MnGa$_2$Si$_3$ in Cmmm, orthorhombic by r2SCAN → volume 18 Å³ per atom
Li$_2$Sc$_3$Ti$_2$Ga$_3$H$_8$ in P4/mmm, tetragonal by r2SCAN → volume 11 Å³ per atom
CuWF$_8$ in P-1, triclinic by r2SCAN+rVV10 → volume 13 Å³ per atom
AlNb$_2$N$_3$ in P6$_3$/mmc, hexagonal by HSE06 → calculated band gap 0.0 eV
GaRuO$_4$ in P2$_1$2$_1$2, orthorhombic by HSE06 → calculated band gap 1.5 eV
GeS$_2$ in Fd-3m, cubic by r2SCAN → bulk modulus 60 GPa [observed: GeS2 (amorphous): bulk modulus = 13.5 GPa]
SrMgPF in P4/nmm, tetragonal by r2SCAN → volume 20 Å³ per atom
Ni$_4$Pd in I4/mmm, tetragonal by r2SCAN+rVV10 → net moment 0.7 μB per atom
Mg3Mn2Ge2Te7 in P3m1, (11-21) surface by r2SCAN → surface energy 0.3 J/m²
Y$_3$Zr$_3$CoSb$_2$ in P-62m, hexagonal by PBEsol (remark: the magnetic order is undecided) → largest atomic moment 0.16 μB, magnetisation 0.05 T, size of the spin polarisation at Fermi level 8 %
Sb2B9N9 in P321 by r2SCAN+rVV10 → energy of formation -1.2 eV per atom
tetragonal rutile SnO$_2$ by r2SCAN+rVV10 → volume 12 Å³ per atom [observed: volume = 11.92 Å³/atom (diffraction)]
Ca3RuCu2 in P-1 by r2SCAN → calculated band gap 0.0 eV
Ga$_2$Al$_3$O$_8$ in C2/m, monoclinic by r2SCAN → net moment 0.1 μB per atom
CuZr$_2$N$_3$ in Immm, orthorhombic by r2SCAN → net moment 0.0 μB per atom
Li$_8$Mn$_3$Ge$_4$O$_{15}$ in Cm, monoclinic by HSE06 → volume 11 Å³ per atom
Y$_2$CoVN$_4$ in P2$_1$/c, monoclinic by r2SCAN → energy of formation -1.3 eV per atom
Ca$_3$Al$_2$F$_{12}$ in Ia-3d, cubic by r2SCAN → bulk modulus 64 GPa
Bi$_4$Co$_2$O$_9$ in P1, triclinic by r2SCAN → calculated band gap 0.5 eV
Zr$_3$NS$_4$O$_{17}$F$_5$ in P1, triclinic by r2SCAN → bulk modulus 24 GPa
Sr2ZnO2(SeO4) in Pnma by r2SCAN → calculated band gap 1.9 eV
TlFeO(CO3) in P-62m by r2SCAN+U → net moment 0.0 μB per atom
LaAu$_3$Zn$_5$ in P2$_1$/m, monoclinic by r2SCAN → net moment 0.0 μB per atom
Lu$_2$VMnC$_3$ in Cm, monoclinic, (20-1) slab by r2SCAN → surface energy 2.2 J/m²
K$_3$Na(SeS)(CO$_3$) in P31m, trigonal by r2SCAN → net moment 0.0 μB per atom
TaV$_2$Al in Fm-3m, cubic by r2SCAN → volume 15 Å³ per atom
CuOsO$_3$ in R-3c, rhombohedral by r2SCAN+U → density 9.68 g/cm³
Si$_2$B$_2$O$_7$ in C2/m, monoclinic by HSE06 → calculated band gap 7.0 eV
HfV$_6$Te$_8$ in P-3m1, trigonal by r2SCAN+rVV10 → density 6.89 g/cm³, energy above competing phases 20 meV/atom, cohesive energy 4.44 eV/atom
SiTeI$_2$ in Pna2$_1$, orthorhombic by r2SCAN → volume 43 Å³ per atom
BiFeO4 in P2/c by r2SCAN+U → net moment 0.0 μB per atom
ZnNbF6 in Pmn21 by r2SCAN → volume 12 Å³ per atom